DFT results

- ordered Rb0.25K0.75I [Cmmm, orthorhombic]: HSE bulk modulus B0 11 GPa
- LaRu2GeSi [I4mm]: HLE17 electronic density of states near the Fermi level (within about 0.2 eV) 0.526 states/eV per atom
- Nb4CrFeB4 [P4/m]: HSE calculated Eg 0.00 eV
- MgIn2Ga [I-4m2, tetragonal]: GGA-PBEsol enthalpy of formation -0.05 eV per atom
- SnSeTe [C2/m], +1% biaxial strain in the (100) plane, other dimensions held: GGA-PBEsol strain energy 1.864 meV/atom, mean biaxial stress (tension positive) 1.071 GPa
- ordered Sn0.75Si0.25SSe [P2/m, monoclinic]: GW (G0W0@r2SCAN) calculated Eg 1.57 eV
- LiBrF6 [R-3m]: LDA (remark: without LO-TO splitting) top zone-centre optical mode 583 cm⁻¹
- Sc2PdSb3 [P-4m2, tetragonal], ε_biax = +1.5% in the (001) plane: HSEsol calculated Eg 0.00 eV
- Ag2SiS3 [P21/c, monoclinic], ε_[010] = +3%, uniaxial: r²SCAN average electron effective mass 0.26 m_0
- C10H10Cl4N2Pt [C2/m, monoclinic]: rVV10 (remark: without LO-TO splitting) top zone-centre optical mode 3151 cm⁻¹
- ordered ZnSiAs1.5Sb0.5 [C2, monoclinic]: r²SCAN GH 44.87 GPa, Hill Young's modulus EH 111.3 GPa, νH 0.240, polycrystalline longitudinal elastic wave velocity vl 5.200 km s⁻¹, transverse sound velocity vt of the polycrystalline aggregate 3.041 km s⁻¹
- epsilon-FeSi [P213, cubic], ε_[110] = -1.5%, uniaxial: HSE calculated direct band gap 1.512 eV, strain energy 3.578 meV/atom, uniaxial normal stress (compression negative) -7.182 GPa [experimental value: unstrained FeSi (cubic FeSi (B20), P213): smallest direct gap = 0.07 eV (single crystal, 7 K, spectroscopic ellipsometry)]